Calculated properties

| crystal | space group | system | functional | remark | result | measured |
|---|---|---|---|---|---|---|
| paraelectric LiNbO3 | - | (11-20) biaxial strain, ε = +0.5% | DFT (PBE) | - | calculated minimum direct band gap 2.611 eV | unstrained LiNbO3 (R3c): smallest direct gap = 4.3 eV (single crystal, 298 K, direct transition) |
| As3 In5 P2 | #5 | - | DFT (PBEsol) | - | cell volume per atom 27.0 Å^3/atom | - |
| Pb1 Se1 | #63 | - | rVV10 | - | E_form -0.53 eV/atom | Pb1 Se1 (Fm-3m): formation enthalpy = -102.9 kJ/mol (298 K) |
| Hf1 S1 Se3 Sn1 | #156 | - | PET-MAD-S 1.6+D3(BJ) (machine-learned potential) | - | polycrystalline shear modulus in the Voigt-Reuss-Hill approximation 21.36 GPa; VRH Young's modulus 53.68 GPa; elastic stiffness coefficient c11 117.8 GPa; elastic stiffness coefficient c12 31.02 GPa; elastic stiffness coefficient c13 11.05 GPa; elastic stiffness coefficient c33 40.42 GPa | - |
| Co1 Fe1 Pd1 | #156 | -2% uniaxial deformation along [0001] | AM05 | - | total magnetic moment per atom 1.56 Bohr magnetons per atom | - |
| Mg4 S3 Sn1 Te2 | #107 | - | SevenNet-l3i5 (machine-learned potential) | - | cell volume per atom 23.0 Å^3/atom | - |
| Cu | - | - | SevenNet-l3i5 (machine-learned potential) | - | polycrystalline shear modulus in the Voigt-Reuss-Hill approximation 40.25 GPa; VRH Young's modulus 111.2 GPa; elastic stiffness coefficient c11 182.6 GPa; elastic stiffness coefficient c12 141.7 GPa; elastic stiffness coefficient c44 63.26 GPa | shear modulus = 44 GPa (approximate), Young's modulus = 117 GPa (hard temper), C11 = 168.4 GPa (single crystal, 300 K), C12 = 121.4 GPa (cubic, single crystal, 298 K), C44 = 75.4 GPa (single crystal, 298 K, adiabatic) |
| O6 Pb2 Ti1 Zr1 | #225 | at 2.5 GPa | DFT (PBEsol) | - | relative enthalpy ΔH vs. the P4/mmm polymorph -21.45 meV per atom | - |
| Cu3 Ni3 Si2 | #25 | - | DFT-LDA | - | cell volume per atom 10.6 Å^3/atom | - |
| Cd2 F6 Sn1 | #63 | - | r2SCAN+rVV10 | doubtful: it includes the strain energy of another functional's geometry | ΔE relative to the I4/mmm configuration -2.579 meV per atom | - |
| Au1 Pd1 Sn8 | #21 | - | PET-MAD-S 1.6 (machine-learned potential) | - | cell volume per atom 24.9 Å^3/atom | - |
| GeSi2O6 | C2 | - | DFT (PBEsol) | - | calculated minimum direct band gap 4.840 eV | - |
| LuY2O4Cl | P4/mmm | - | DFT (PBE) | - | CBM effective mass 0.52 m_e | - |
| Bi1 Sb1 Se4 Sn1 | - | ultrathin sheet | HSE06@PBE | doubtful | electron affinity χ 4.87 eV | - |
| O2 Si1 | #152 | (0001) biaxial strain, ε = +2.4% | rigid-ion Morse (force field) | - | total energy per atom referenced to zero strain 4.022 meV per atom; half-trace of the in-plane stress tensor (compression negative) 2.025 GPa | - |
| Ni3O4 | Fd-3m | +3% biaxial strain in the (001) plane | PET-OMat-S (machine-learned potential) | - | total energy per atom referenced to zero strain 3.192 meV per atom; half-trace of the in-plane stress tensor (compression negative) 2.134 GPa | - |
| Fe5Co4Pd | P4/m | -2.4% uniaxial strain along [110], other dimensions held | PET-OMat-S (machine-learned potential) | - | total energy per atom referenced to zero strain 5.215 meV per atom; uniaxial stress (+ tensile, − compressive) -5.879 GPa | - |
| NbMoCN | P3m1 | P3m1 order with 62% unlike pairs | DFT (PBE) | - | cell volume per atom 10.5 Å^3/atom | - |
| Ni1 Si1 | #59 | +1% uniaxial deformation along [010] | DFT (PBEsol) | - | longest Si bond length in the first coordination shell 2.371 angstrom | - |
| In2PAs | R3m | -1.2% biaxial strain in the (0001) plane | PBE+D3(BJ) | - | cell volume per atom 26.8 Å^3/atom | - |
| Ta5NbN6 | P-6 | +1.2% uniaxial strain along [11-20] | DFT (PBEsol) | - | cell volume per atom 11.3 Å^3/atom | - |
| Mo2 S1 Te3 | #156 | (0001) biaxial strain, ε = -2% | DFT-LDA | - | CBM effective mass 0.50 m_e | - |
| KTiPCl | R3m | -4.5% uniaxial strain along [0001] | DFT (PBE) | - | DOS within ~0.2 eV of E_F 0.488 states/eV per atom; average electron speed at the Fermi level 0.911 10⁵ m/s; spin polarization near E_F 96.14 %; largest single-site spin moment (m_max) 0.687 μ_B | - |
| As1 Ga1 In1 N1 | #6 | - | DFT (PBEsol) | - | calculated band gap E_g 0.00 eV | - |
| O6 Ru1 Sr2 Ti1 | #123 | at 4.5 GPa | r2SCAN meta-GGA | - | calculated band gap E_g 0.00 eV | - |
| rutile MoO2 | P42/mnm | - | DFT (PBE) | doubtful | largest single-site spin moment (m_max) 1.811 μ_B | - |
| As1 In3 P2 | #21 | - | HSE06 hybrid DFT | - | calculated band gap E_g 0.88 eV | - |
| Al1 Cu1 Ir1 | #156 | at 9 GPa | r2SCAN meta-GGA | - | lowest zone-centre optic mode frequency (negative when imaginary) 103.4 1/cm | - |
| Ni4HCl | P-1 | on the lattice of V4HCl | revPBE | - | total magnetic moment per atom 0.46 Bohr magnetons per atom | - |
| C2 Ge3 | #44 | - | GFN1-xTB (tight binding) | - | DOS within ~0.2 eV of E_F 0.147 states/eV per atom | - |
| In5GaAsP2Sb3 | Pm | +5.4% shear strain between [010] and [001] | DFT (PBE) | - | total energy per atom referenced to zero strain 5.692 meV per atom; shear stress component 1.107 GPa | - |
| Al2 B4 N5 P1 | #156 | - | MACE-MPA-0 (machine-learned potential) | doubtful: it includes the strain energy of another functional's geometry | E_form -0.39 eV/atom | - |